Within PET-OMat-S (machine-learned potential), PbSrSO6 in P312, trigonal is found to have a shear modulus (Hill average) of 42.32 GPa, a Young's modulus (Hill average) of 109.4 GPa, an elastic constant C11 of 193.4 GPa, an elastic constant C12 of 102.4 GPa, an elastic constant C13 of 40.71 GPa and an elastic constant C33 of 103.7 GPa.
Within PBEsol+D3(BJ), chloromagnesite (magnesium chloride) (+5.4% shear strain between [1-100] and [11-20]) (remark: without LO-TO splitting) is found to have a top optical phonon of 359 cm-1.
Within PET-OMAD-S+D3(BJ) (machine-learned potential), GaHg2AgTe4 in I-42m, tetragonal (remark: without LO-TO splitting) is found to have a top optical phonon of 205 cm-1.
Within r2SCAN+D3(BJ)+SOC, Re3TaTi2 in P3m1, trigonal is found to have a volume of 15.2 Å³/atom.
Ga2AgLiS4 in I-42m, tetragonal (-1.2% biaxial strain in the (001) plane) was studied in DFT-LDA, where its energy relative to the unstrained cell equals 1.581 meV/atom and its mean in-plane stress, positive in tension equals -1.090 GPa.
Within TPSS, Ba4Te3O in Pm-3m is found to have a hole mass (harmonic mean over directions) of 1.279 m_e.
Within r2SCAN+D3(BJ), MoWSnS6 in Cm, monoclinic is found to have a lattice constant a of 15.82 Å, a lattice constant b of 3.292 Å, a lattice constant c of 7.189 Å, a density of 5.548 g/cm³, a mean distance to the nearest neighbour of 2.433 Å and a β of the conventional cell of 109.2 °.
Within MS2, Sn4Ge3PbSi2 in R3m, rhombohedral is found to have a calculated band gap of 0.00 eV.
Within GGA-PBEsol, Al7As2Sb5 in R3m, rhombohedral is found to have an energy of formation of -0.18 eV/atom.
Within PET-MAD-S 1.6 (machine-learned potential), LaRh2B2O in I4/mmm is found to have a volume of 12.6 Å³/atom.
La2SeSCl2 in Pmn21, orthorhombic was studied in EV93, where its mean electron mass equals 1.02 m_e.
ordered Sn0.25Si0.25Ge0.5 in C2/m, monoclinic was studied in vdW-DF3-opt1, where its volume equals 24.6 Å³/atom.
Within r2SCAN+rVV10, NiIrBaAs2 in I-4m2, tetragonal is found to have a volume of 20.5 Å³/atom.
Ga2Ir2Gd in I4/mmm, tetragonal (-1% uniaxial strain along [001]) was studied in PBEsol+U, where its net moment equals 1.44 μB/atom.
Within HISS+SOC, ScHfRuPt in F-43m is found to have a density of states within about 0.2 eV of the Fermi level of 0.569 states/eV per atom and a mean Fermi velocity of 5.177 10⁵ m/s.
Within PET-OMAD-S (machine-learned potential), NbSi4C5 in Imm2, orthorhombic is found to have a volume of 11.1 Å³/atom.
Within B3LYP, rock-salt PbSe in Fm-3m (-3.6% uniaxial strain along [111]) is found to have a volume of 30.8 Å³/atom. When unstrained PbSe (Fm-3m) is measured, the volume is 28.67 Å³/atom (298 K, diffraction).
indium(I) bromide in Fm-3m, cubic was studied in HSE, where its calculated band gap equals 1.94 eV. As measured, InBr (Cmcm) has a band gap of 2.13 eV (an indirect exciton gap, at 2 K, by wavelength-modulated absorption, on a single crystal).
Within PET-OMat-S (machine-learned potential), In2CdAg3Pd3Pt3 in Cmm2, orthorhombic is found to have a shear modulus (Hill average) of 44.85 GPa, a Young's modulus (Hill average) of 120.8 GPa, a Poisson's ratio (Hill average) of 0.346, a longitudinal speed of sound in a polycrystal of 3.879 km/s, a transverse speed of sound in a polycrystal of 1.881 km/s and an elastic Debye temperature of 244.1 K.
Within r²SCAN, CoLuPO in P4/nmm, tetragonal (+0.75% biaxial strain in the (001) plane) is found to have a density of states within about 0.2 eV of the Fermi level of 0.212 states/eV per atom, a spin polarisation near the Fermi level of 33.00 %, a largest spin moment on one atom of 0.565 μB, an energy relative to the unstrained cell of 1.269 meV/atom and a mean in-plane stress, positive in tension of 1.954 GPa.
Within r2SCAN+SOC, Mg6La4CuAg in Fmm2 is found to have an energy of formation of -0.10 eV/atom.
TaWGe2Si2 in Cm, monoclinic was studied in GGA-PBEsol, where its bulk modulus equals 193 GPa.
Within MACE-MPA-0 (machine-learned potential), AlCuNiHf in F-43m, cubic (remark: without LO-TO splitting) is found to have a top optical phonon of 267 cm-1.
ordered Ba0.5Ca0.5Ge2S5 in P1, triclinic was studied in SevenNet-l3i5 (machine-learned potential), where its volume equals 24.1 Å³/atom.
Within r2SCANh, half-Heusler SnPdTi is found to have a calculated smallest direct gap of 1.743 eV.
Within HISS, GaTlCs2Se6 in Cm, monoclinic is found to have a calculated band gap of 1.03 eV.
palladium silicide in I4/mmm, tetragonal was studied in vdW-DF2, where its volume equals 15.8 Å³/atom. In the lab, Pd2Si (P-62m) shows a volume of 13.94 Å³/atom (diffraction).
La4N2Te3 in C2/c, monoclinic was studied in HSE, where its mean distance from the Te site to its first shell of neighbours equals 3.632 Å.
Nb2CrMn in Fm-3m (+2% uniaxial strain along [001]) was studied in GGA-PBEsol, where its density of states within about 0.2 eV of the Fermi level equals 0.801 states/eV per atom, its mean Fermi velocity equals 3.965 10⁵ m/s, its energy relative to the unstrained cell equals 6.044 meV/atom and its uniaxial stress, positive in tension equals 6.729 GPa.
KNaCuAs in Ama2 was studied in r²SCAN, where its energy of formation equals -0.43 eV/atom.
Within vdW-DF3-opt2, MgLa2 in I4/mmm is found to have a density of states within about 0.2 eV of the Fermi level of 1.230 states/eV per atom and a mean Fermi velocity of 3.323 10⁵ m/s.
SrLaAgSeTe2 in Cmcm was studied in GGA-PBEsol (remark: without LO-TO splitting), where its top optical phonon equals 155 cm-1.